formula; symmetry; case; method; result; expt.
AgCl8CuY2; P-4; -; DFT (PBEsol); ΔHf -1.7 eV per atom; -
BiNaO2; C2/c; +0.75% uniaxial strain along [001]; DFT (PBE); average electron effective mass 0.43 m0; -
Cl5Re2S4; P1; -; DFT-LDA; maximum atom-resolved spin moment 0.659 μB; -
As2Fe2K; I4/mmm; -; WC; "density of states within about 0.2 eV of the Fermi energy 0.837 states/eV per atom; spin polarization P close to the Fermi level -65.77 %; maximum atom-resolved spin moment 0.834 μB"; -
As4Sr3; Fdd2; -; DFT (PBEsol); atomic volume 28 Å³/atom; volume 28.30 Å³/atom (diffraction)
S2Zr; -; freestanding sheet, +4.8% uniaxial strain in its plane, at right angles to a shortest lattice vector, other dimensions held; DFT-LDA; conduction band minimum below the vacuum level 5.4 eV; -
O3Sc2; C2/m; -2.4% uniaxial strain along [001]; r2SCAN meta-GGA; atomic volume 12 Å³/atom; unstrained O3Sc2 (Ia-3): volume 11.80 Å³/atom (diffraction)
AlGaO3; R3c; +1.5% biaxial strain in the (10-10) plane; PBE0@PBE; computed direct gap Eg,dir 6.232 eV; AlGaO3 (alloy, R-3c): band gap 6.45 eV (film, XPS energy-loss onset)